[GW (G₀W₀@PBEsol)] SrTaNO2 [Ima2, No. 46]: theoretical energy gap = 1.76 eV; vs experiment: SrTaNO2 (alloy, I4/mcm): band gap 2.2 eV
[HSE06] Au3AgIn3Bi2 [C222_1, No. 20], keeping the Au3AgIn3Sb2 lattice: theoretical energy gap = 0.00 eV
[PBEsol] ordered Ta0.2Nb0.8N [R-3m, No. 166], P = 1.5 GPa: N(E) within ~0.2 eV of E_F = 0.456 states/eV per atom
[r2SCAN] RuFeP4 [P2/m], +2% biaxial strain in the (001) plane: electron effective mass = 1.17 mₑ
[PBEsol] Cu3TeO3F3 [R3, No. 146] (remark: doubtful: the cell is unstable against strain in DFT): single-crystal elastic constant C11 = 120.3 GPa, single-crystal elastic constant C12 = 151.5 GPa, single-crystal elastic constant C13 = 72.30 GPa, single-crystal elastic constant C33 = 109.0 GPa, single-crystal elastic constant C44 = -23.53 GPa
[r2SCAN] InTlF6 [R-3]: theoretical energy gap = 3.44 eV
[PET-MAD-S 1.6 (machine-learned potential)] Li6UO6 [R-3m]: average volume per atom = 11.5 A^3/atom; vs experiment: volume 11.35 Å³/atom (diffraction)
[PBEsol] MgVN2 [R-3m], spins alternating (0001) planes: ρ = 4.756 g/cc, average nearest-neighbour interatomic distance = 2.055 Å
[optB88-vdW] V2RhNi [P4/mmm]: N(E) within ~0.2 eV of E_F = 1.171 states/eV per atom, mean Fermi velocity ⟨v_F⟩ = 3.152 10⁵ m/s
[PBEsol+DMFT] MoAu4 [C2/m, No. 12], keeping the CrAu4 lattice: largest persistent d-electron local moment in the paramagnet = 1.486 μ_B, maximum equal-time d-shell moment = 2.333 μ_B, quasiparticle mass enhancement factor m*/m_b = 2.094
[GFN1-xTB (tight binding)] B5PAs3Sb [R3m, No. 160], (10-10) biaxial strain, ε_∥ = +3%, ε_⊥ = 0: energy relative to the unstrained structure = 27.05 meV per atom, average in-plane stress (σ_xx + σ_yy)/2 (tensile > 0) = 9.942 GPa
[r²SCAN+rVV10] Ga4AlPN6 [R3, No. 146], keeping the Ga4AlBN6 lattice: theoretical energy gap = 2.05 eV